Zr2NiP (P21/m); the RPA on formation and cohesion (on r²SCAN's orbitals); RPA cohesive energy 5.91 eV atom⁻¹
FeB-type TiSi (Pnma), (211) surface; r2SCAN; work function 4.07 eV
ScMn2BC (Cmcm); PBEsol+DMFT at 600 K with a fixed double counting, paramagnetic; band gap of the paramagnetic state from DMFT 0.0 eV; ratio of the DMFT effective mass to the band mass 1.60; linear specific-heat coefficient γ (DMFT, per f.u.) 19.3 mJ/(mol K²); largest instantaneous local magnetic moment along one axis from DMFT 2.00 μB; largest screened local moment along one axis from paramagnetic DMFT 0.50 μB
montebrasite (LiAl(PO4)(OH)); r2SCAN; calculated band gap 6.75 eV
RbNaPbO3 (C2/c); DD-r²SCANH with spin-orbit coupling; calculated band gap 3.95 eV
Ti6In2O (C2/m); r2SCAN; ρ 6.04 g cm⁻³; formation energy ΔEcp relative to the most competing phases -27 meV atom⁻¹; cohesive energy 4.81 eV atom⁻¹; DOS at the Fermi level 0.47 per eV per atom
B2 MnNi (Pm-3m), transition: Curie; r2SCAN; ΔE (magnetically ordered → spin-disordered) 268 meV per spin; ratio of spin-disordered to spin-ordered local moment magnitude 100 %; pressure of the spin-disordered paramagnetic state relative to the magnetically ordered state -1.7 GPa
ordered CaTe0.25S0.75 (Pm-3m); r2SCAN; ΔHf -2.23 eV atom⁻¹
Na6Zn(SO4)4·2H2O (P-1); the RPA on the volume (on PBEsol's orbitals); equilibrium volume V0 within the random phase approximation (RPA) 11.29 Å³ per atom
CaNi2Ge2 (103) surface (I4/mmm), no spin; PBEsol; surface energy per unit area 1.12 J/m2
PbLa2O2 (I4/mmm); r2SCAN; volume per atom 24.3 Å³ per atom
MnNbOF5·4H2O (P21); HSE06; calculated band gap 3.41 eV
chalcopyrite NaPN2 (I-42d); HSE06; ΔHf -0.70 eV atom⁻¹
monoclinic magnesium nickel hydride (31-1) surface, no spin; r2SCAN; surface energy per unit area 0.64 J/m2
In2Se2S (R3m); the RPA on formation and cohesion (on r²SCAN's orbitals); RPA cohesive energy 3.16 eV atom⁻¹
LaCoAl4 (Pmma); r2SCAN; shear modulus μ 66 GPa; Young's modulus of elasticity 158 GPa
TiMnSn4 (P6222); r2SCAN; bulk modulus K 67 GPa
scheelite-type strontium molybdate; the RPA on the volume (on r²SCAN's orbitals); equilibrium volume V0 within the random phase approximation (RPA) 14.55 Å³ per atom [experiment: volume 14.55 Å³/atom (diffraction)]
YScO2(O2) (Cm); r2SCAN; ρ 4.67 g cm⁻³; formation energy ΔEcp relative to the most competing phases 77 meV atom⁻¹; cohesive energy 6.39 eV atom⁻¹
V6W5Ir (Immm); r2SCAN; ΔHf -0.22 eV atom⁻¹
SrPbMnS4 (Fdd2); r²SCAN+rVV10; ρ 4.46 g cm⁻³; formation energy ΔEcp relative to the most competing phases 171 meV atom⁻¹; cohesive energy 4.05 eV atom⁻¹
molybdenum(III) oxide (R-3c); r2SCAN; volume per atom 10.5 Å³ per atom
Sr2BN2Cl (Pnma); DD-RSH-CAM with spin-orbit coupling; calculated energy by which the lowest direct gap exceeds the band gap with the DD-RSH-CAM functional 0.18 eV
SrZn2O3 (Immm); r²SCAN+rVV10; calculated band gap 1.85 eV